According to DFT-r2SCAN, VTe (Cmcm) (on the lattice of VSe) has a largest single-site spin moment (m$_{max}$) of 2.300 Bohr magnetons.
According to DFT-r2SCAN, cubic perovskite potassium nickel trifluoride (-1.5% biaxial strain in the (001) plane) has a largest single-site spin moment (m$_{max}$) of 1.695 Bohr magnetons, an E$_{strain}$ of 4.298 meV per atom and a mean in-plane stress σ$_∥$ (positive = tensile) of -3.250 GPa. Measurements on unstrained KNiF3 (cubic, Pm-3m) find an ordered moment of 2.2 μB (for Ni, 4.2 K).
At the DFT-r2SCAN level, tetragonal MnK$_2$CsSe$_4$ (I-42m) shows a largest single-site spin moment (m$_{max}$) of 2.342 Bohr magnetons.
According to DFT-r2SCAN, FeCuC5N6O (I4mm) (-0.8% biaxial strain in the (110) plane) has a largest single-site spin moment (m$_{max}$) of 0.702 Bohr magnetons, an E$_{strain}$ of 1.101 meV per atom and a mean in-plane stress σ$_∥$ (positive = tensile) of -0.824 GPa.
At the DFT-r2SCAN level, RbOsBr6 (R-3m) (at 1 GPa) shows a largest single-site spin moment (m$_{max}$) of 2.060 Bohr magnetons.
According to DFT-HSE06, trigonal Mn$_3$Mg$_3$Se$_2$Te$_4$ (P3m1) has a largest single-site spin moment (m$_{max}$) of 4.525 Bohr magnetons.
According to DFT-r2SCAN, rhombohedral TiNiLa$_2$O$_6$ (R-3) (remark: not the ground state) has a largest single-site spin moment (m$_{max}$) of 1.661 Bohr magnetons. Measurements on TiNiLa2O6 (P21/c) find an ordered moment of 2.05 μB (for Ni, 1.5 K, neutron powder diffraction).
At the AM05+SOC level, rhombohedral VHf$_2$S$_6$ (R-3) (at 3 GPa) shows a largest single-site spin moment (m$_{max}$) of 1.018 Bohr magnetons and a magnitude of the largest atomic orbital magnetic moment of 0.011 Bohr magnetons.
At the DFT-HSE06 level, cubic manganese dihydride (Fm-3m) shows a largest single-site spin moment (m$_{max}$) of 3.309 Bohr magnetons.
According to TM, triclinic C$_{14}$H$_8$Fe$_2$N$_6$O$_4$S$_4$ (P-1) has a largest single-site spin moment (m$_{max}$) of 2.030 Bohr magnetons.
According to PBEsol+SOC, a two-dimensional structure of plutonium trichloride has a largest single-site spin moment (m$_{max}$) of 4.649 Bohr magnetons and a magnitude of the largest atomic orbital magnetic moment of 3.309 Bohr magnetons.
At the DFT-r2SCAN level, trigonal MnYCsCl$_6$ (P312) shows a largest single-site spin moment (m$_{max}$) of 4.535 Bohr magnetons.